* LiMgPO4 (space group Pnma): PBEsol ρ 2.998 g/cm^3, average nearest-neighbor distance ⟨d_NN⟩ 1.696 Å, lattice constant a 10.14 Å, b-axis length 5.891 Å, c-axis length 4.683 Å, avg. NN distance at the Mg site (6 neighbors) 2.098 Å; vs experiment: a = 10.147, b = 5.909, c = 4.692 Å (diffraction, on the paper's own axes)
* stannic sulfide, isolated sheet, strained +0.75% along both in-plane axes: PW91 conduction band minimum below the vacuum level 5.36 eV